First-principles data

Compound; Symmetry; Case; measured; Method; Remark; Result
cubic thallium lead triiodide (TlPbI3); Pm-3m, no. 221; -; -; r²SCAN; -; Poisson's ratio (Hill average) 0.334
cubic Rb2WBr6; Fm-3m, no. 225; -; -; GGA-PBE; -; "Poisson's ratio (Hill average) 0.292; longitudinal speed of sound in a polycrystal 1.913 km/s; transverse speed of sound in a polycrystal 1.036 km/s; elastic Debye temperature 105.9 K"
antifluorite dipotassium telluride; -; -; -; DFT-LDA; -; "Poisson's ratio (Hill average) 0.308; longitudinal speed of sound in a polycrystal 3.125 km/s; transverse speed of sound in a polycrystal 1.646 km/s; elastic Debye temperature 158.0 K"
cubic Li3NbS4; P-43m, no. 215; -; -; r²SCAN; -; "Poisson's ratio (Hill average) 0.250; longitudinal speed of sound in a polycrystal 3.397 km/s; transverse speed of sound in a polycrystal 1.960 km/s; elastic Debye temperature 213.6 K"
cubic tricesium arsenide (Cs3As); Fm-3m, no. 225; at p = 2 GPa; -; DFT-LDA; -; Poisson's ratio (Hill average) 0.357
rock-salt niobium(III) nitride; -; -; "Poisson's ratio 0.26 (sound velocity), Debye temperature 363 K (calorimetric, heat capacity); NbN (hexagonal epsilon-NbN, P63/mmc): longitudinal speed of sound 8.77 km/s (ceramic, 300 K, ultrasonic interferometry), transverse speed of sound 4.91 km/s (ceramic, 300 K, ultrasonic interferometry)"; vdW-DF-cx; -; "Poisson's ratio (Hill average) 0.319; longitudinal speed of sound in a polycrystal 7.749 km/s; transverse speed of sound in a polycrystal 3.994 km/s; elastic Debye temperature 604.7 K"
diamond cubic Si; Fd-3m; at 1.5 GPa; Si (Fd-3m) at ambient pressure: Poisson's ratio 0.23 (substrate, approximate), longitudinal speed of sound 9.04 km/s, transverse speed of sound 5.84 km/s (approximate), Debye temperature 640 K; GGA-PBE; -; "Poisson's ratio (Hill average) 0.226; longitudinal speed of sound in a polycrystal 8.835 km/s; transverse speed of sound in a polycrystal 5.260 km/s; elastic Debye temperature 638.1 K"
cubic ordered GaAs0.75P0.25; P-43m, no. 215; -; -; GGA-PBEsol; -; "Poisson's ratio (Hill average) 0.240; Vickers hardness (empirical estimate) 6.867 GPa; longitudinal speed of sound in a polycrystal 5.139 km/s; transverse speed of sound in a polycrystal 3.004 km/s; elastic Debye temperature 353.8 K"
cubic KLaZr2O6; Fm-3m, no. 225; -; -; GGA-PBE; -; "Poisson's ratio (Hill average) 0.271; longitudinal speed of sound in a polycrystal 7.198 km/s; transverse speed of sound in a polycrystal 4.036 km/s; elastic Debye temperature 549.2 K"
cubic perovskite cesium trifluorostannate; -; -; -; r²SCAN; -; "Poisson's ratio (Hill average) 0.335; longitudinal speed of sound in a polycrystal 3.854 km/s; transverse speed of sound in a polycrystal 1.919 km/s; elastic Debye temperature 231.7 K"
B2 AlRh; Pm-3m, no. 221; -; -; GGA-PBE; -; "Poisson's ratio (Hill average) 0.299; longitudinal speed of sound in a polycrystal 6.304 km/s; transverse speed of sound in a polycrystal 3.376 km/s; elastic Debye temperature 470.9 K"
double perovskite dicesium sodium yttrium hexachloride; -; -; -; r²SCAN; -; "Poisson's ratio (Hill average) 0.258; longitudinal speed of sound in a polycrystal 3.530 km/s; transverse speed of sound in a polycrystal 2.018 km/s; elastic Debye temperature 212.7 K"
cubic YSn3; -; -; Debye temperature 210 K (calorimetric); r²SCAN; -; "Poisson's ratio (Hill average) 0.363; longitudinal speed of sound in a polycrystal 3.519 km/s; transverse speed of sound in a polycrystal 1.629 km/s; elastic Debye temperature 184.7 K"
galena (lead monosulfide); -; -; Poisson's ratio 0.267 (isotropic-solid value), longitudinal speed of sound 3460 m/s (NaCl type), transverse speed of sound 1910 m/s, or 1.91 km/s (NaCl type), Debye temperature 228 K; vdW-DF-cx; -; "Poisson's ratio (Hill average) 0.267; longitudinal speed of sound in a polycrystal 3.657 km/s; transverse speed of sound in a polycrystal 2.062 km/s; elastic Debye temperature 229.0 K"
cubic vanadium(III) nitride; -; -; "Debye temperature 527 K (NaCl type, 298 K, diffraction, X-ray Debye-Waller factors); VN (Fm-3m): Poisson's ratio 0.256 (film, VRH average of measured elastic constants)"; GGA-PBE; -; "Poisson's ratio (Hill average) 0.287; longitudinal speed of sound in a polycrystal 9.251 km/s; transverse speed of sound in a polycrystal 5.058 km/s; elastic Debye temperature 813.3 K"
B3 aluminum monophosphide; -; in the GaP lattice; unstrained AlP (F-43m): Debye temperature 687 K (300 K); r2SCAN+D4; -; "Poisson's ratio (Hill average) 0.276; longitudinal speed of sound in a polycrystal 8.362 km/s; transverse speed of sound in a polycrystal 4.653 km/s; elastic Debye temperature 568.5 K"
cubic MgTaO3; Pm-3m, no. 221; -; -; GGA-PBEsol; -; Poisson's ratio (Hill average) 0.398
L12 TiPd3; -; -; -; rSCAN; -; "Poisson's ratio (Hill average) 0.295; longitudinal speed of sound in a polycrystal 5.632 km/s; transverse speed of sound in a polycrystal 3.035 km/s; elastic Debye temperature 411.2 K"
cubic strontium hafnium oxide; -; at p = 4.5 GPa; SrHfO3 (orthorhombic perovskite, Pnma) at ambient pressure: longitudinal speed of sound 6118 m/s (ceramic, 298 K, 91% dense, ultrasonic pulse-echo), transverse speed of sound 3.531 km/s (ceramic, 298 K, 91% dense, ultrasonic pulse-echo), Debye temperature 490 K (ceramic, from elastic constants, 91% dense, ultrasonic pulse-echo); rVV10; -; "Poisson's ratio (Hill average) 0.260; longitudinal speed of sound in a polycrystal 6.550 km/s; transverse speed of sound in a polycrystal 3.730 km/s; elastic Debye temperature 512.0 K"
cubic monocalcium silicate perovskite; -; -; CaSiO3 (wollastonite, P-1): longitudinal speed of sound 7.48 km/s, transverse speed of sound 4.26 km/s, Debye temperature 594 K (from elastic constants); r²SCAN; -; "Poisson's ratio (Hill average) 0.216; longitudinal speed of sound in a polycrystal 10.57 km/s; transverse speed of sound in a polycrystal 6.360 km/s; elastic Debye temperature 1002 K"
body-centered cubic gold; -; -; Au (fcc, Fm-3m): Poisson's ratio 0.42 (as drawn); vdW-DF-cx; -; Poisson's ratio (Hill average) 0.431
cubic SrPbTi2O6; Fm-3m, no. 225; -; -; GGA-PBEsol; -; "Poisson's ratio (Hill average) 0.261; longitudinal speed of sound in a polycrystal 7.008 km/s; transverse speed of sound in a polycrystal 3.984 km/s; elastic Debye temperature 576.4 K"
cubic ThNiSn; F-43m, no. 216; -; -; GGA-PBEsol; -; "Poisson's ratio (Hill average) 0.294; longitudinal speed of sound in a polycrystal 4.252 km/s; transverse speed of sound in a polycrystal 2.295 km/s; elastic Debye temperature 268.8 K"
LiPbH3; Pm-3m; -; -; LAK; -; "Poisson's ratio (Hill average) 0.181; longitudinal speed of sound in a polycrystal 3.872 km/s; transverse speed of sound in a polycrystal 2.417 km/s; elastic Debye temperature 353.2 K"
cubic Na6CdBr8; Fm-3m, no. 225; -; -; GGA-PBEsol; -; "Poisson's ratio (Hill average) 0.260; longitudinal speed of sound in a polycrystal 2.975 km/s; transverse speed of sound in a polycrystal 1.694 km/s; elastic Debye temperature 185.6 K"
cubic GeTiO3; -; -; -; DFT-LDA; -; "Poisson's ratio (Hill average) 0.307; longitudinal speed of sound in a polycrystal 8.143 km/s; transverse speed of sound in a polycrystal 4.296 km/s; elastic Debye temperature 641.7 K"
cubic calcium titanium trioxide; -; -; "CaTiO3 (Pnma): Debye temperature 750 K (calorimetric, from low-temperature heat capacity); CaTiO3 (orthorhombic, Pnma): longitudinal speed of sound 8.84 km/s (polycrystal), transverse speed of sound 5.07 km/s (polycrystal); CaTiO3 (perovskite, Pnma): Poisson's ratio 0.25"; GGA-PBEsol; -; "Poisson's ratio (Hill average) 0.255; longitudinal speed of sound in a polycrystal 9.215 km/s; transverse speed of sound in a polycrystal 5.285 km/s; elastic Debye temperature 777.7 K"
zinc-blende cadmium monosulfide; F-43m, no. 216; -; "CdS (P63mc): longitudinal speed of sound 4.5 km/s (300 K), transverse speed of sound 1.8 km/s (300 K); CdS (hexagonal, P63mc): Poisson's ratio 0.38 (293 K, polycrystal average from single-crystal data); CdS (wurtzite, P63mc): Debye temperature 219 K (0 K)"; GGA-PBEsol; -; "Poisson's ratio (Hill average) 0.368; longitudinal speed of sound in a polycrystal 4.201 km/s; transverse speed of sound in a polycrystal 1.917 km/s; elastic Debye temperature 220.5 K"
Ni3Si; Pm-3m; -; -; DFT-LDA; -; "Poisson's ratio (Hill average) 0.295; longitudinal speed of sound in a polycrystal 7.167 km/s; transverse speed of sound in a polycrystal 3.866 km/s; elastic Debye temperature 595.0 K"
VFe2Al; Fm-3m; -; -; GGA-PBEsol; -; "Poisson's ratio (Hill average) 0.245; longitudinal speed of sound in a polycrystal 7.880 km/s; transverse speed of sound in a polycrystal 4.580 km/s; elastic Debye temperature 676.0 K"
tetragonal gallium(III) phosphate (GaPO4); I-4, no. 82; -; -; GGA-PBE; doubtful; Poisson's ratio (Hill average) 0.200
BaTaO3; Pm-3m; -; -; GGA-PBE; -; "Poisson's ratio (Hill average) 0.270; longitudinal speed of sound in a polycrystal 5.928 km/s; transverse speed of sound in a polycrystal 3.329 km/s; elastic Debye temperature 458.4 K"